Computed values

- GeO₈Si₃ (space group Pmmm): HSE06@PBE calculated maximum gap around the Fermi energy 5.978 eV, calculated highest occupied to lowest unoccupied eigenvalue gap 5.978 eV
- S₃SeZn₄ (space group P3m1), point defect As(Se) (site 1 of 2), 16.7% As: PBE+D4 calculated maximum gap around the Fermi energy 1.035 eV, calculated highest occupied to lowest unoccupied eigenvalue gap 0.000 eV
- FK₂O₃P (space group Pnma), neutral point defect V(K) (7-fold site), 28-atom cell: HSE06 calculated maximum gap around the Fermi energy 6.020 eV, calculated highest occupied to lowest unoccupied eigenvalue gap 0.000 eV, total magnetization of the cell 1 μB, largest atomic spin magnetic moment 0.107 μB
- CuPt-ordered AlInP₂ (space group R3m): PBE calculated maximum gap around the Fermi energy 1.399 eV, calculated highest occupied to lowest unoccupied eigenvalue gap 1.399 eV [measured: Al0.5In0.5P (alloy, F-43m): smallest direct gap 2.61 eV (film, 6e+17 carriers per cm³, p-type cladding layer in laser structure, photoreflectance)]
- indium gallium phosphide (In₃GaP₄) (space group Amm2), point defect Sn(In) (site 1 of 2), 16.7% Sn: PBEsol+D3(BJ) calculated maximum gap around the Fermi energy 0.321 eV, calculated highest occupied to lowest unoccupied eigenvalue gap 0.000 eV [measured: In0.75Ga0.25P (P63mc): band gap 1.6 eV (nanostructure, 10 K, photoluminescence assigned to band-to-band emission)]
- hafnium tin oxide (HfSnO₄) (space group Cmmm), under +3% of biaxial strain in the (001) plane ({001} on the underlying tetragonal axes): HSE06 calculated maximum gap around the Fermi energy 3.761 eV, calculated highest occupied to lowest unoccupied eigenvalue gap 3.761 eV
- GeN₂OSi (space group P2₁), point defect S(N) (next to 1 Ge and 2 Si), 12.5% S: HSE06@PBE calculated maximum gap around the Fermi energy 1.983 eV, calculated highest occupied to lowest unoccupied eigenvalue gap 1.259 eV, total magnetization of the cell 1 μB, largest atomic spin magnetic moment 0.193 μB
- BiSbTe₃, point defect Pb(Sb) in a sheet, under +3% of biaxial strain in its plane, 25% Pb: PBEsol (remark: doubtful: the moment doesn't fit the electron count, so bands are partly filled on this k-mesh) calculated maximum gap around the Fermi energy 0.531 eV, calculated highest occupied to lowest unoccupied eigenvalue gap 0.000 eV
- AuCrO2 (space group C2/m): HSE06 calculated maximum gap around the Fermi energy 2.029 eV, calculated highest occupied to lowest unoccupied eigenvalue gap 2.029 eV, largest atomic spin magnetic moment 2.393 μB
- CuPt-ordered AsIn₂P: r2SCAN calculated maximum gap around the Fermi energy 0.507 eV, calculated highest occupied to lowest unoccupied eigenvalue gap 0.507 eV
- barium cadmium phosphide (BaCd₂P₂) (space group P3̄m1), point defect Ge(P), 1 in 12: PBEsol calculated maximum gap around the Fermi energy 0.408 eV, calculated highest occupied to lowest unoccupied eigenvalue gap 0.000 eV [measured: undoped BaCd2P2 (P-3m1): band gap 1.51 eV (extrapolated with Varshni's formula, for 0 K, by photoluminescence)]
- AlIn2P2As (space group I-4m2): r2SCAN calculated maximum gap around the Fermi energy 1.421 eV, calculated highest occupied to lowest unoccupied eigenvalue gap 1.421 eV
- indium scandium aluminum nitride (InScAl₄N₆) (space group P3m1): HSE06 calculated maximum gap around the Fermi energy 2.800 eV, calculated highest occupied to lowest unoccupied eigenvalue gap 2.800 eV
- hexagonal CdS, point defect As(S), under -0.8% of biaxial strain in the (0001) plane, 12.5% As: PBE calculated maximum gap around the Fermi energy 0.590 eV, calculated highest occupied to lowest unoccupied eigenvalue gap 0.000 eV [measured: undoped CdS (P63mc): band gap 2.4 eV (bulk)]
- AlGaN2 (space group P-4m2), neutral Ga vacancy, 32-atom cell: r2SCAN0 (remark: doubtful: the cell, or its vacuum, may be too small for this result) calculated maximum gap around the Fermi energy 2.121 eV, calculated highest occupied to lowest unoccupied eigenvalue gap 2.121 eV, total magnetization of the cell 1 μB, largest atomic spin magnetic moment 0.384 μB
- rock-salt LiBr (space group Fm-3m), neutral Br vacancy, 54-atom cell: HSE06@PBE calculated maximum gap around the Fermi energy 3.756 eV, calculated highest occupied to lowest unoccupied eigenvalue gap 1.065 eV, total magnetization of the cell 1 μB, largest atomic spin magnetic moment 0.012 μB [measured: undoped LiBr (rock salt, Fm-3m): band gap 7.6 eV (mostly low-temperature values)]
- hafnium titanium oxide (HfTiO₄) (space group Pmma), point defect Pd(Ti), 25% Pd: r2SCAN0 calculated maximum gap around the Fermi energy 3.627 eV, calculated highest occupied to lowest unoccupied eigenvalue gap 3.627 eV [measured: HfTiO4 (orthorhombic, Pbcn): optical gap 3.42 eV (film, as deposited, indirect allowed transition, XPS Hf:Ti 0.48:0.52, optical absorption)]
- zinc-blende CdTe (space group F4̄3m), point defect Cl(Te), 1 in 16: PBE+rVV10L calculated maximum gap around the Fermi energy 0.505 eV, calculated highest occupied to lowest unoccupied eigenvalue gap 0.000 eV [measured: undoped CdTe (zinc blende, F-43m): band gap 1.5 eV]
- rutile GeO₂, neutral point defect Liᵢ, 24-atom cell: RPBE calculated maximum gap around the Fermi energy 1.697 eV, calculated highest occupied to lowest unoccupied eigenvalue gap 0.000 eV [measured: undoped GeO2 (rutile, P42/mnm): band gap 4.68 eV (10 K, optical absorption)]
- wurtzite SZn (space group P6₃mc), neutral point defect V(S), 36-atom cell: HSE06 calculated maximum gap around the Fermi energy 2.929 eV, calculated highest occupied to lowest unoccupied eigenvalue gap 2.929 eV [measured: undoped SZn (P63mc): band gap 3.87 eV]
- SnC (space group P63mc), Ga substituting for Sn (site 1 of 3), 16.7% Ga: PBE calculated maximum gap around the Fermi energy 0.510 eV, calculated highest occupied to lowest unoccupied eigenvalue gap 0.000 eV
- yttrium zinc sulfide (Y₂ZnS₄) (space group Fd3̄m): HSE03 calculated maximum gap around the Fermi energy 1.442 eV, calculated highest occupied to lowest unoccupied eigenvalue gap 1.442 eV
- GeSiC2 (space group P3m1): GFN1-xTB (tight binding) calculated maximum gap around the Fermi energy 2.459 eV, calculated highest occupied to lowest unoccupied eigenvalue gap 2.459 eV
- MgO₄SiZn (space group Imma): r2SCAN calculated maximum gap around the Fermi energy 3.518 eV, calculated highest occupied to lowest unoccupied eigenvalue gap 3.518 eV
- Al₃As₃GaSb (space group R3m), neutral point defect As(Ga), 32-atom cell: PBE calculated maximum gap around the Fermi energy 0.391 eV, calculated highest occupied to lowest unoccupied eigenvalue gap 0.391 eV
- AlGaMgO4 (space group R3m), neutral O vacancy (next to 3 Ga), 28-atom cell: LDA calculated maximum gap around the Fermi energy 2.193 eV, calculated highest occupied to lowest unoccupied eigenvalue gap 2.193 eV
- K3Mo2O7I (space group P63/mmc), W substituting for Mo, 1 in 4: LAK calculated maximum gap around the Fermi energy 3.209 eV, calculated highest occupied to lowest unoccupied eigenvalue gap 3.209 eV
- Cd3HgTe4 (space group R3m): r2SCAN calculated maximum gap around the Fermi energy 0.440 eV, calculated highest occupied to lowest unoccupied eigenvalue gap 0.440 eV [measured: Cd0.75Hg0.25Te (alloy, F-43m): optical gap 1.03 eV (film, electrodeposited, annealed at 300 C, optical absorption)]
- magnesium gallium aluminum oxide (Mg₂GaAl₃O₈) (space group P1): PBEsol (remark: doubtful: it relaxed to a cell whose proportions differ from the given one's by over 8%) calculated maximum gap around the Fermi energy 3.370 eV, calculated highest occupied to lowest unoccupied eigenvalue gap 3.370 eV
- 3C-CSi (space group F4̄3m), point defect Sb(Si), 1 in 16: GFN1-xTB (tight binding) calculated maximum gap around the Fermi energy 1.975 eV, calculated highest occupied to lowest unoccupied eigenvalue gap 0.000 eV [measured: undoped CSi (β (cubic, 3C), F-43m): band gap 2.3 eV]
- MgZnF4 (space group Cmmm), neutral Mg vacancy, under -2% of biaxial strain in the (001) plane ({001} on the underlying tetragonal axes), 24-atom cell: PBE (remark: doubtful) calculated maximum gap around the Fermi energy 5.139 eV
- Ge₃O₈Si (space group C2), neutral point defect V(O) (site 3 of 4), 24-atom cell: HSE06@PBE calculated maximum gap around the Fermi energy 5.523 eV, calculated highest occupied to lowest unoccupied eigenvalue gap 5.523 eV